First-principles data

When a neutral H interstitial in Mo6SnS8 (space group R-3) (30-atom cell) is calculated with vdW-DF-C09 (remark: doubtful), the density of states N(E) averaged over approximately E_F ± 0.4 eV is 0.400 states/eV per atom.
When a neutral Sb-on-S antisite (site 1 of 4) in KSbP2S7 (space group C2) (33-atom cell, from the pure elements) is calculated with DFT-PBE, the formation enthalpy is 1.71 eV.
When the (100) surface of Cd2ZnS3 (space group I-4m2) (8.1 Å film) is calculated with PBE+D3(BJ), the IP is 5.98 eV.
When Ta2CrWN4 (space group Pm, no. 6) is calculated with PET-OMat-S (machine-learned potential), the volume is 10.2 Å³/atom.
We ran DFT-PBE on the InAlO3(010) surface (space group Cc, no. 9) (12.3 Å film) and found that its computed band gap is 2.09 eV.
We ran DFT-PBE on a (001) film of LiAg2 (about 14 Å thick ({0001} on the underlying hexagonal axes), with Cd for the outermost Ag) and found that its density of states N(E) averaged over approximately E_F ± 0.2 eV is 0.381 states/eV per atom.
When a sheet of Nb4S4TeSe3 is calculated with PET-MAD-S 1.6 (machine-learned potential), the alloy formation energy referenced to the corresponding NbSSe and NbSTe sheets is 1.877 meV per atom.
We ran MACE-MPA-0 (machine-learned potential) on the (010) surface of ZrGeO4 (space group Cmmm) (10.0 Å film) and found that its E_surf is 1.00 J/m².
When Fe substituting for W in TaWCo6 (space group P4/mmm) (1 in 4) is calculated with DFT-r2SCAN, the density of states N(E) averaged over approximately E_F ± 0.4 eV is 0.669 states/eV per atom, the DOS spin polarization near E_F is -66.79 %, the total spin magnetic moment of the cell is 18.53 Bohr magnetons and the max. atomic spin moment m_s is 3.113 Bohr magnetons.
We ran revPBE+D3(BJ) on trigonal Te and found that its volume is 32.0 Å³/atom. Measurements on it find a volume of 33.99 Å³/atom (diffraction).
We ran DFT-PBE on La at the Sc position (La_{Sc}) in ScTaO4 (space group C2/c, no. 15) (1 in 4) and found that its substitutional energy is 0.15 eV.
We ran DFT-HSE06 on N at the O position (N_{O}) (site 5 of 5) in NbVO5 (space group Cc, no. 9) (10% N) and found that its computed E_gap (HOMO-LUMO) is 1.442 eV, its total spin magnetic moment of the cell is 1 Bohr magnetons and its max. atomic spin moment m_s is 0.564 Bohr magnetons.
When the (110) surface of B11 TiAg (space group P4/nmm) (6.1 Å film) is calculated with WC, the density of states N(E) averaged over approximately E_F ± 0.2 eV is 1.250 states/eV per atom.
We ran DFT-PBE on Sn at the In position (Sn_{In}) (site 1 of 2) in In2GaAlS6 (space group R3, no. 146) (1 in 6) (remark: doubtful) and found that its total spin magnetic moment of the cell is 0.238 Bohr magnetons and its max. atomic spin moment m_s is 0.057 Bohr magnetons.
We ran DFT-PBEsol on a neutral vacant Sb site (Va_{Sb}) (site 4 of 4) in InGa5As2Sb4 (space group P3m1, no. 156) (36-atom cell, from the pure elements) (remark: doubtful) and found that its formation enthalpy is 2.53 eV.
We ran DFT-r2SCAN on the B1 NaBr(110) surface (4.2 Å film) and found that its electron affinity χ is 1.81 eV. In experiments on NaBr (Fm-3m), the electron affinity is 0.4 eV (experimental parameter quoted from the review by Poole et al.).
We ran rev-vdW-DF2 on a sheet of CoNiBr4 (space group C2/m, no. 12) (2 layers) and found that its ⟨d_NN⟩ is 2.536 Å, its vertical height h between the lowest and highest atoms is 9.015 Å and its average layer-to-layer distance is 6.119 Å.
We ran PBE+D3(BJ) on CdZnCl4 (space group C2/m, no. 12) and found that its polycrystalline shear modulus in the Voigt-Reuss-Hill approximation is 11.50 GPa and its Hill-averaged Young's modulus is 29.73 GPa.
We ran DFT (LDA) on BaNiS2 (space group P4/nmm) and found that its volume is 20.2 Å³/atom. In the lab, it shows a volume of 21.82 Å³/atom (diffraction).
We ran r2SCAN+D4 on Sb2SSeTe (space group R3m, no. 160) (remark: doubtful) and found that its reciprocal of the direction-averaged inverse hole effective mass is 0.320 m0.
We ran DFT-PBE on MgAl2HfO6 (space group Imm2, no. 44) and found that its lattice parameter a is 5.203 Å, its b is 7.574 Å and its unit-cell parameter c is 4.995 Å.
When Ge at the Ga position (Ge_{Ga}) in chalcopyrite AgGaS2 (1 in 8) is calculated with PBE+D3(BJ), the computed largest energy gap near the Fermi level is 0.466 eV and the computed E_gap (HOMO-LUMO) is 0.000 eV. In the lab, undoped AgGaS2 (I-42d) shows a band gap of 2.76 eV (298 K).
We ran DFT-HSE06 on a sheet of InSbTe2Se (remark: doubtful) and found that its electron affinity χ is 4.12 eV.
We ran DFT-r2SCAN on a (0001) film of NbSi2 (about 9 Å thick) and found that its density of states N(E) averaged over approximately E_F ± 0.2 eV is 0.720 states/eV per atom.
We ran DFT-HSE06 on InGaS2 (space group P3m1, no. 156) and found that its computed band gap is 1.87 eV.
When Nb4TaC5 (space group Amm2) is calculated with PET-MAD-S 1.6 (machine-learned potential), the volume is 11.6 Å³/atom.
We ran DFT (LDA) on the Cs3BrI2(110) surface (space group P4/mmm, no. 123) (9.4 Å film) (remark: doubtful: it includes the strain energy of another functional's geometry) and found that its E_surf is 0.19 J/m².
When a neutral Cu interstitial in GeSi2N4 (space group P21/m) (28-atom cell) is calculated with DFT-PBE, the displacement d_max of the most displaced host atom is 0.090 Å.
We ran revPBE on the RhPbBi(010) surface (space group Ima2, no. 46) (10.1 Å film) (remark: doubtful: it includes the strain energy of another functional's geometry) and found that its E_surf is 0.32 J/m².
We ran DFT-r2SCAN on the V2HfTa2C5(010) surface (space group Immm, no. 71) (6.6 Å film) (remark: doubtful: it includes the strain energy of another functional's geometry) and found that its E_surf is 1.39 J/m².
We ran DFT (LDA) on the (10-10) surface of wurtzite GaN (space group P63mc) (5.6 Å film) and found that its electron affinity χ is 4.31 eV. Measurements on the (10-10) surface of GaN (P63mc) find an electron affinity of 4.06 eV ((10-10) face, scanning tunnelling spectroscopy in vacuum).
We ran DFT-PBE on the TaNb2C3(001) surface (space group I4/mmm, no. 139) (6.7 Å film) and found that its density of states N(E) averaged over approximately E_F ± 0.2 eV is 0.368 states/eV per atom.